Computed values

formula; space group; system; theory; remark; result; experimental value
InFe2Hf3; P4/mmm; -; r2SCAN with spin–orbit coupling; -; "MAE density 0.64 MJ/m³; magnetocrystalline anisotropy (MCA) 0.21 meV per magnetic atom"; -
AuAgBaSiTe4; C2; 197Au Mössbauer effect; r2SCAN+rVV10; -; "Au quadrupole splitting -3.53 mm/s; gold electric field gradient (Vzz) -33.2 ×10²¹ V/m²; η of the EFG at Au 0.14"; -
LiZn(CO3)(OH); Pmn2_1; T = 300 K; r²SCAN; -; κ-weighted median phonon group velocity for transport along the least conductive direction 2.0 km/s; -
FeVO4·H2O; P-1; -; r2SCAN with spin–orbit coupling; -; "orbital contribution to the Fe magnetic moment with spins oriented along [−0.15 1 −0.58] 0.014 μ_B; orbital contribution to the Fe magnetic moment with spins oriented along [1 0.40 0.10] 0.013 μ_B"; -
Zr4FeAl; P4/mcc; -; r²SCAN; -; "AFM ordering temperature (TN) 291 K; molecular-field ordering temperature 616 K; TCW 556 K; magnon bandwidth 462 meV"; -
Y4Na5Si4O16F; I-4; T = 300 K; r²SCAN; -; heat-capacity-weighted anharmonic linewidth (% of frequency) 3.1; -
Cm; Fm-3m; -; r²SCAN; -; "CIELAB b* 4; colour coordinate C* (CIELAB) 4"; -
AlZr3C2 MAX phase; -; free carriers (electrons); r2SCAN with spin–orbit coupling; The undoped crystal's own electrons and holes change the coefficient by 10 μV/K or more up to 10²¹ per cm³ at 300 K, up to 10²¹ at 600 K and up to 10²¹ at 900 K, and the second set's often at heavier doping and lower temperature too. Those values, of which some even have their sign reversed, hang on the overlap, and on giving electrons and holes the same relaxation time. r2SCAN can close a real gap. HSE06 gives these bands no gap; S (300 K, doping 1e+21 cm⁻³) 7 uV/K; -
Hg3LiRb2F12; R-3; -; r²SCAN; -; volume magnetization μ0M 0.12 T; -
SnHg2Br8; C2/m; -; r2SCAN+rVV10; -; "mercury electric field gradient (Vzz) -34.1 ×10²¹ V/m²; η of the EFG at Hg 0.59; magnitude of CQ(Hg) 319 MHz; highest zero-field quadrupole resonance frequency of the Hg nuclei 168 MHz"; -
SnIr2Mg2; Immm; 193Ir Mössbauer effect; r²SCAN; -; "Ir quadrupole splitting -3.81 mm/s; iridium electric field gradient (Vzz) -24.4 ×10²¹ V/m²; η of the EFG at Ir 0.28"; -
AuPb2 in contact with β-Ga2O3 (100); -; -; r²SCAN; -; interface energy E_int 1.04 J/m²; -
anorpiment (As2S3); -; -; r2SCAN with spin–orbit coupling; -; "S (undoped, highest-σ direction, 900 K) -53 uV/K; intrinsic S at T = 900 K along the principal axis with the second-largest σ 136 uV/K; Seebeck coeff. (intrinsic, 3rd most conductive direction, 900 K) -194 uV/K"; -
CaV2O10P2; Fdd2; -; r2SCAN+U; -; "root mean square displacement (RMSD) of Ca along the crystallographic a axis at 298 K 0.084 Å; rms displacement of Ca along the b axis at 298 K 0.120 Å; rms displacement of Ca along c at 298 K 0.084 Å; root mean square displacement (RMSD) of V along the crystallographic a axis at 298 K 0.063 Å; rms displacement of V along the b axis at 298 K 0.065 Å; rms displacement of V along c at 298 K 0.062 Å"; -
IrYGe; P-62m; 193Ir Mössbauer effect; r²SCAN; -; "Ir quadrupole splitting 1.81 mm/s; iridium electric field gradient (Vzz) 11.7 ×10²¹ V/m²; η of the EFG at Ir 0.11"; -
BaMn2Bi2; I4/mmm; -; r²SCAN; -; "AFM ordering temperature (TN) 298 K; molecular-field ordering temperature 665 K; magnon bandwidth 74 meV; slowest magnon speed 20 km/s"; Néel temperature 387.2 K (by neutron diffraction, on a single crystal), highest magnon energy 55 meV (at 4 K, by inelastic neutron scattering, on coaligned single crystals)
Ba2GeO4; P2_1/c; Al_{Ge} center, at the allowed chemical potentials that minimize its formation energy; r2SCAN with HSE06 band edges; further charges may be stable; defect formation energy E^f for a mid-gap Fermi level -0.42 eV; -
C7H9N3O4; P-1; -; r2SCAN+rVV10 shifted to the HSE06 gap; -; Abbe number Vd 6.6; -
Nb2Ca4O9; P2_1/c; -; r²SCAN; -; electron polaron effective mass 3.8 m0; -
titanite (TiCaSiO5); C2/c; Fe_{Ti} center; r2SCAN with HSE06 band edges; further charges may be stable; PL FWHM (300 K, hole capture, initial charge -1) 0.71 eV; -
Ti2Sm2O5S2; I4/mmm; r2SCAN-optimized structure; G₀W₀@PBE; 4f levels left out; computed band-gap energy 2.4 eV; band gap 2.0 eV
Ni4ZrP2; P4_2/mnm; -; r²SCAN; -; real part ε1 of the complex permittivity for 633 nm light -0.39; -
GaCrV2; P4_2/mmc; -; r2SCAN with spin–orbit coupling; -; "orbital contribution to the V magnetic moment with spins oriented along [1 −1 −0.05] -0.018 μ_B; orbital contribution to the Cr magnetic moment with spins oriented along [1 −1 −0.05] -0.013 μ_B; m_orb(Cr) for M ∥ [110] -0.012 μ_B"; -
Al5AuPtBa; Imm2; -; r²SCAN; -; "platinum electric field gradient (Vzz) 2.83 ×10²¹ V/m²; η of the EFG at Pt 0.11"; -